First-principles data

orthorhombic Ti₁₅Al₆Bi₂As (space group Fmmm) was studied in r²SCAN, where its volume equals 16.9 Å³ per atom.
monoclinic Se₂O (space group C2) was studied in r2SCAN+D3(BJ), where its mean distance from the O site to its 2 nearest neighbours equals 1.870 Å.
cubic PbHfS₃ (space group Pm3̄m) was studied in sX-LDA, where its calculated band gap equals 0.84 eV.
SrFeBi2O6 (space group R3) (spins parallel) was studied in HSE06, where its largest spin moment on one atom equals 4.177 μB.
hexagonal close-packed Al (-0.8% uniaxial strain along [0001]) was studied in r²SCAN (remark: doubtful: the k-mesh, or the interpolation on it, may be too coarse), where its energy relative to the unstrained cell equals 0.699 meV/atom and its uniaxial stress, positive in tension equals -1.728 GPa.
triclinic C₅H₉NO₆S (space group P1̄) (+3% uniaxial strain along [001]) was studied in rVV10, where its calculated smallest direct gap equals 3.131 eV.
trigonal TaMo₃S₇Te (space group P3m1) was studied in HSE06+D3(BJ) (remark: doubtful: it includes the strain energy of another functional's geometry), where its formation energy equals -0.97 eV per atom.
monoclinic MnAg₈Cu₂ (space group C2/m) was studied in PET-OMat-S (machine-learned potential), where its formation energy equals 0.09 eV per atom.
Within vdW-DF2, VPt2Al4 (space group R-3m) (remark: not the ground state; doubtful: it includes the strain energy of another functional's geometry) is found to have a formation energy of -0.78 eV per atom.
Sr4Li3AgTe4F4 (space group I-42m) (-2% uniaxial strain along [110]) was studied in PBEsol, where its calculated band gap equals 2.29 eV.
monoclinic Y₂Ru₂Ga₃ (space group C2/m) was studied in r²SCAN, where its formation energy equals -0.62 eV per atom.
Within PET-OMAD-S (machine-learned potential), orthorhombic YGa₃Al₂N₆ (space group C222) is found to have a shear modulus (Hill average) of 66.64 GPa, a Young's modulus (Hill average) of 176.7 GPa, a Poisson's ratio (Hill average) of 0.326, a longitudinal speed of sound in a polycrystal of 7.161 km/s, a transverse speed of sound in a polycrystal of 3.643 km/s and an elastic Debye temperature of 530.6 K.
Within r²SCAN, cubic Nb₃Ir (space group Pm3̄n) is found to have a volume of 17.0 Å³ per atom. As measured, it has a volume of 16.92 Å³/atom (diffraction).
trigonal Zr₂MoSiC₄ (space group P3m1) was studied in MACE-MPA-0 (machine-learned potential), where its formation energy equals 0.07 eV per atom.
orthorhombic TiVMo₂N₂ (space group Amm2) was studied in SCAN+rVV10, where its calculated band gap equals 0.00 eV.
Within SevenNet-l3i5+D3(BJ) (machine-learned potential), monoclinic Ca₂NbN₃ (space group C2/c) (-1% biaxial strain in the (010) plane) is found to have an energy relative to the unstrained cell of 1.479 meV/atom and a mean in-plane stress, positive in tension of -1.544 GPa.
monoclinic Hf₂Ti₄PdSb (space group Pm) was studied in r²SCAN, where its volume equals 18.1 Å³ per atom.
Within MACE-MPA-0 (machine-learned potential), tetragonal La₂CrCo₃P₄ (space group P4̄m2) is found to have a volume of 15.6 Å³ per atom.
monoclinic C₁₆H₁₀ZnN₄S₄ (space group C2) (+1% biaxial strain in the (010) plane) was studied in rVV10, where its volume equals 12.0 Å³ per atom.
DyInCu3Au (space group R3m) was studied in PBEsol, where its formation energy equals -0.36 eV per atom.
Within evGW@r2SCAN, cubic Pb₇SnTe₈ (space group Fm3̄m) is found to have a calculated smallest direct gap of 0.620 eV.
orthorhombic Cu₄CdHgI₈ (space group Amm2) was studied in r2SCAN+D3(BJ), where its hole mass (harmonic mean over directions) equals 0.643 m_e.
CrPtPd6 (space group P4/mmm) was studied in PBEsol, where its lattice constant a equals 5.455 Å, its lattice constant c equals 3.867 Å, its density equals 12.78 g/cm³ and its mean distance to the nearest neighbour equals 2.704 Å.
Within PBEsol, monoclinic SrCaFeN₂ (space group C2/m) (-1.5% uniaxial strain along [100]) is found to have a hole mass (harmonic mean over directions) of 0.914 m_e, a largest spin moment on one atom of 2.080 μB, an energy relative to the unstrained cell of 0.550 meV/atom and a uniaxial stress, positive in tension of -0.570 GPa.